[GGA-PBEsol] AgS₂Sb (space group R3m, no. 160): average volume per atom = 24.7 Å³ per atom; vs expt.: AgS2Sb (C2/c): volume = 23.17 Å³/atom (diffraction)
[MACE-MPA-0 (machine-learned potential)] K2CaC2O6 (space group R-3m), +3% biaxial strain in the (0001) plane: energy difference ΔE with respect to the unstrained lattice = 9.995 meV per atom, average in-plane normal stress (+ tensile, − compressive) = 3.525 GPa
[MACE-MPA-0 (machine-learned potential)] CrMo₂N₆W₃ (space group C2/m, no. 12), +2.4% biaxial strain in the (001) plane, other dimensions held: energy difference ΔE with respect to the unstrained lattice = 29.69 meV per atom, average in-plane normal stress (+ tensile, − compressive) = 18.61 GPa
[GGA-PBE] GaB3P4 (space group Amm2), Ima2 order (remark: doubtful: it includes the strain energy of another functional's geometry): ΔE relative to the P4̄3m configuration = 8.847 meV per atom
[GLLB-SC] MgO₂Zn (space group P4̄m2, no. 115), +2.4% biaxial strain in the (001) plane, other dimensions held: electron effective mass m* = 0.34 mₑ
[MACE-MPA-0 (machine-learned potential)] GaSbSe₃ (space group Immm, no. 71): lowest optical-branch frequency at the BZ center (negative for an imaginary mode) = -83.88 cm^-1
[GW (G0W0 from PBE)] AlGa₂P₃ (space group P3m1, no. 156): calculated electronic band gap = 2.15 eV
[LDA] GeSn (space group R3̄m, no. 166), +3% biaxial strain in the (0001) plane: average volume per atom = 29.4 Å³ per atom